Ga2Al3P4As (Imm2, #44), -1.2% biaxial strain in the (010) plane | r²SCAN (remark: without LO-TO splitting) | top zone-centre optical mode: 474 cm-1
Ca2Zn2GeSn (P-6m2, #187) | PBEsol (remark: without LO-TO splitting) | top zone-centre optical mode: 229 cm-1
Al5AsSb4 (I-4) | r²SCAN (remark: without LO-TO splitting) | top zone-centre optical mode: 329 cm-1
PtRhCu6 (P4/mmm, #123) | MACE-MPA-0 (machine-learned potential) (remark: without LO-TO splitting) | top zone-centre optical mode: 223 cm-1
HfTaSi2CGe3 (Cm, #8) | PBEsol (remark: without LO-TO splitting) | top zone-centre optical mode: 814 cm-1
Mn2Co3Al (Cmmm), +2.25% biaxial strain in the (100) plane | PBEsol (remark: without LO-TO splitting) | top zone-centre optical mode: 384 cm-1
CN (Pnnm, #58), -1% uniaxial strain along [010] | optB88-vdW (remark: without LO-TO splitting) | top zone-centre optical mode: 1309 cm-1 [experimental value: unstrained CN (Pbca): highest zone-centre phonon 2340 cm⁻¹ (20 K, Raman spectroscopy)]
Pt2MgGa (P4/mmm, #123) | PET-OMat-S (machine-learned potential) (remark: without LO-TO splitting) | top zone-centre optical mode: 271 cm-1
TiSnS2Se2 (P-3m1, #164) | HSE06+D3(BJ) (remark: without LO-TO splitting) | top zone-centre optical mode: 357 cm-1
NiRhPt4Al6 (I4/mmm, #139) | PBEsol (remark: without LO-TO splitting) | top zone-centre optical mode: 336 cm-1
TiO (P-6m2, #187) | r²SCAN (remark: without LO-TO splitting) | top zone-centre optical mode: 527 cm-1
Sc2HfN2 (Immm, #71) | PET-OMat-S (machine-learned potential) (remark: without LO-TO splitting) | top zone-centre optical mode: 518 cm-1
Bi4Te4SeS (P2/m, #10) | LDA (remark: without LO-TO splitting) | top zone-centre optical mode: 181 cm-1
Sn2GePb5 (Pm, #6), +4.5% biaxial strain in the (001) plane, other dimensions held | PBEsol (remark: without LO-TO splitting) | top zone-centre optical mode: 152 cm-1
LaPtGaN (P4/nmm) | PET-OMAD-S (machine-learned potential) (remark: without LO-TO splitting) | top zone-centre optical mode: 632 cm-1
ordered InSe0.75S0.25 (R3m, #160), at 0.5 GPa | r²SCAN+D3(BJ) (remark: without LO-TO splitting) | top zone-centre optical mode: 270 cm-1
NaLaTi2O6 (C2/m, #12) | SevenNet-0 (machine-learned potential) (remark: without LO-TO splitting) | top zone-centre optical mode: 825 cm-1
Sc2InN3 (Immm, #71), +0.8% biaxial strain in the (010) plane | PBEsol (remark: without LO-TO splitting) | top zone-centre optical mode: 530 cm-1
HfPb2SiO8 (I-4m2) | PBEsol (remark: without LO-TO splitting) | top zone-centre optical mode: 918 cm-1
Ga3BAs4 (P-4m2, #115) | r²SCAN (remark: without LO-TO splitting) | top zone-centre optical mode: 582 cm-1
Ag3AsSe4 (P-43m, #215), -0.8% biaxial strain in the (111) plane | r²SCAN (remark: without LO-TO splitting) | top zone-centre optical mode: 236 cm-1
In2Al5Sb4As3 (R3m, #160), at 3 GPa | r²SCAN (remark: without LO-TO splitting) | top zone-centre optical mode: 387 cm-1
Ti3Cu3SiGe2 (P-62m, #189) | PBEsol (remark: without LO-TO splitting) | top zone-centre optical mode: 390 cm-1
CdSnSe2 (P4/mmm, #123) | HSE06 (remark: without LO-TO splitting) | top zone-centre optical mode: 118 cm-1